| Compound | Space group | System | measured | Method | Remark | Result |
|---|---|---|---|---|---|---|
| In<sub>6</sub>Se<sub>5</sub>S | - | ultrathin sheet | - | GGA-PBE | doubtful | EA 4.45 eV |
| tetragonal InGaSe<sub>2</sub> | P4/mmm, no. 123 | - | - | LDA | - | calculated E<sub>gap</sub> 0.00 eV |
| tetragonal diindium pentatelluride (In<sub>2</sub>Te<sub>5</sub>) | I4/m, no. 87 | - | In2Te5 (C2/c): volume 35.19 Å³/atom (diffraction) | rev-vdW-DF2 | - | average volume per atom 35.4 Å³/atom |
| tetragonal Ge<sub>3</sub>Si | P-4m2, no. 115 | - | - | LDA | - | stiffness matrix element C33 137.4 GPa; stiffness matrix element C44 71.08 GPa; ν<sub>H</sub> 0.203; H<sub>V</sub> (empirical estimate) 8.870 GPa; longitudinal wave velocity of the polycrystalline aggregate 5.721 km s⁻¹; polycrystalline transverse sound velocity 3.491 km s⁻¹ |
| rocksalt indium phosphide | - | - | bulk modulus 130 GPa (6-coordinate, high-pressure phase) | GGA-PBE | - | bulk modulus B<sub>0</sub> 74 GPa |
| hexagonal MoNbSe<sub>4</sub> | P-6m2, no. 187 | at 6 GPa | - | PBE+D3(BJ) | - | relative volume change -8.350 % |
| monoclinic TaNb<sub>2</sub>P<sub>3</sub> | Cm, no. 8 | - | - | r²SCAN | - | formation energy per atom -1.08 eV/atom |
| Te | P3121 | - | highest zone-centre phonon 142 cm⁻¹ (Raman) | LDA | without LO-TO splitting | highest Γ-point phonon frequency 124 cm^-1 |
| orthorhombic PdHg<sub>2</sub>Zn | Pmm2, no. 25 | - | - | r²SCAN | - | electronic DOS in a window of about ±0.2 eV centered on the Fermi energy 0.311 states/eV per atom; mean carrier speed at the Fermi energy 9.603 10⁵ m/s |
| trigonal CdHgZn<sub>2</sub>Se<sub>4</sub> | P3m1, no. 156 | +2% biaxial strain in the (11-20) plane | - | GGA-PBE | - | average volume per atom 27.4 Å³/atom |
| orthorhombic SiGe | Imm2, no. 44 | - | - | LDA | - | average volume per atom 21.8 Å³/atom |
| rhombohedral Ge<sub>3</sub>Si<sub>3</sub>N<sub>8</sub> | R3, no. 146 | +1.5% shear strain between [0001] and [11-20] | - | AM05 | - | m<sub>e</sub>* 0.40 m_e |
| rhombohedral SrZn<sub>4</sub>S<sub>5</sub> | R-3m, no. 166 | - | - | GGA-PBEsol | - | formation energy per atom -0.79 eV/atom |
| orthorhombic Ta<sub>2</sub>SiGe | Pmmm, no. 47 | - | - | GGA-PBE | - | minimum optical phonon frequency ω<sub>min</sub> at the Γ point (imaginary modes negative) -88.13 cm^-1 |
| La2Ag4ZnGa | R-3m | - | - | GGA-PBE | - | formation energy per atom -0.24 eV/atom |
| cadmium fluoride (CdF<sub>2</sub>) | - | ultrathin sheet, +3.2% uniaxial strain along a shortest lattice vector | - | HSEsol | - | ionization potential 10.30 eV |